Computed values

Crystal; Symmetry; System; Theory; Result; experiment
hexagonal ZrNi2Cu3; P6/mmm; -; r2SCAN; "basal-plane ρe-ph at 300 K 20.55 micro-ohm cm; phonon-limited resistivity along the c axis at 300 K 8.246 micro-ohm cm; electron-phonon coupling strength λ 0.219; conduction-electron mean free path at 300 K 9.911 nm"; -
tetragonal CaLuS2; P4/mmm; -; PET-MAD-S 1.6 (machine-learned potential); ΔHf -2.24 eV/atom; -
tetragonal LaOF; P4/nmm; -; HISS; computed bandgap energy 4.52 eV; -
orthorhombic IrGa2; Immm; -; MS-B86bl; volume per atom 16.9 Å³ per atom; IrGa2 (Cmcm): volume 15.32 Å³/atom (diffraction)
1T-PdTe2; -; +2% uniaxial strain along [11-20], other dimensions held; rSCAN; "density of states within about 0.2 eV of the Fermi energy 0.458 states/eV per atom; mean magnitude of the group velocity on the Fermi surface 6.386 10⁵ m/s"; -
tetragonal MoPt; P4/nmm; -; r2SCAN; "basal-plane ρe-ph at 300 K 10.33 micro-ohm cm; phonon-limited resistivity along the c axis at 300 K 24.74 micro-ohm cm; electron-phonon coupling strength λ 0.490; conduction-electron mean free path at 300 K 8.115 nm"; -
rhombohedral LiCu3; R-3m; -; HISS; computed bandgap energy 0.00 eV; -
cubic LiScC; F-43m; -; PET-OMat-S (machine-learned potential); ΔHf -0.31 eV/atom; -